Simulation summary

- rhombohedral carbon diselenide (R-3c): r²SCAN+D3(BJ) atomic volume 29.5 Å^3/atom
- 1T-niobium(IV) selenide (P-3m1), +2.4% uniaxial strain along [11-20]: optB88-vdW atomic volume 22.9 Å^3/atom [observed: unstrained NbSe2 (P-6m2): volume = 22.24 Å³/atom (diffraction)]
- hexagonal BaZrAs<sub>2</sub> (barium zirconium arsenide) (P6<sub>3</sub>/mmc), -1% biaxial strain in the (10-10) plane: PET-MAD-S 1.6 (machine-learned potential) atomic volume 26.5 Å^3/atom
- trigonal AcAgSeO<sub>6</sub> (P312): LAK atomic volume 14.4 Å^3/atom
- orthorhombic Au-Sn-Bi compound Au<sub>2</sub>SnBi (Amm2): PET-MAD-S 1.6 (machine-learned potential) atomic volume 24.2 Å^3/atom
- monoclinic InSH (Pm), -2% uniaxial strain along [001]: PET-MAD-S 1.6+D3(BJ) (machine-learned potential) atomic volume 21.5 Å^3/atom
- rhombohedral Pb<sub>5</sub>STe<sub>4</sub> (R-3m), +1.5% biaxial strain in the (11-20) plane: GGA-PBEsol atomic volume 32.3 Å^3/atom
- rhombohedral W-Co compound W<sub>7</sub>Co<sub>6</sub> (R-3m), -1.2% biaxial strain in the (10-10) plane: PET-OMAD-S (machine-learned potential) atomic volume 12.7 Å^3/atom
- triclinic BaAg<sub>2</sub>SnSe<sub>3</sub>Te (P1), -1% biaxial strain in the (001) plane: LDA atomic volume 27.0 Å^3/atom
- rhombohedral Mn-Fe-Al compound MnFe<sub>2</sub>Al<sub>4</sub> (R-3m): GGA-PBEsol atomic volume 13.2 Å^3/atom
- ScGeSbSe4 (R3m), +1.6% biaxial strain in the (0001) plane: r²SCAN+rVV10 atomic volume 25.5 Å^3/atom
- orthorhombic Mg<sub>2</sub>SbAs<sub>3</sub> (Cmc2<sub>1</sub>), at 0.5 GPa: HSE atomic volume 27.3 Å^3/atom
- Mg2Sc2Pt3 (R-3m): r²SCAN atomic volume 18.5 Å^3/atom
- hexagonal KSnP (potassium tin phosphide) (P6<sub>3</sub>mc): PET-MAD-S 1.6 (machine-learned potential) atomic volume 29.5 Å^3/atom
- ScPdGa (P-62m): PET-OMat-S (machine-learned potential) atomic volume 17.6 Å^3/atom
- C6H14N4O4Te2 (P-1), at 2 GPa: vdW-DF3-opt1 atomic volume 9.6 Å^3/atom
- rhombohedral Hg<sub>3</sub>Zn<sub>2</sub>S<sub>5</sub> (mercury zinc sulfide) (R3m): MACE-MPA-0+D3(BJ) (machine-learned potential) atomic volume 23.3 Å^3/atom
- rhombohedral Hf-Lu-Co compound Hf<sub>2</sub>LuCo<sub>9</sub> (R-3m): PET-OMat-S (machine-learned potential) atomic volume 13.2 Å^3/atom
- orthorhombic La<sub>4</sub>AsSe<sub>2</sub>S (Fmmm): SevenNet-l3i5 (machine-learned potential) atomic volume 27.9 Å^3/atom
- hexagonal Sr-Cu-Pb compound SrCuPb (P6<sub>3</sub>/mmc): HSEsol (remark: doubtful: it relaxed to a cell whose proportions differ from the given one's by over 8%) atomic volume 27.3 Å^3/atom
- tetragonal K<sub>2</sub>TeCl<sub>4</sub>Br<sub>2</sub> (I4/mmm): optB88-vdW atomic volume 30.6 Å^3/atom
- cubic V-Cu compound VCu<sub>7</sub> (Fm-3m): r²SCAN atomic volume 12.0 Å^3/atom
- rhombohedral Hf<sub>5</sub>C<sub>4</sub>Se (R-3m): GGA-PBEsol atomic volume 13.6 Å^3/atom
- tetragonal SrNi<sub>2</sub>Si<sub>2</sub> (strontium nickel silicide) (I4/mmm): r²SCAN atomic volume 16.8 Å^3/atom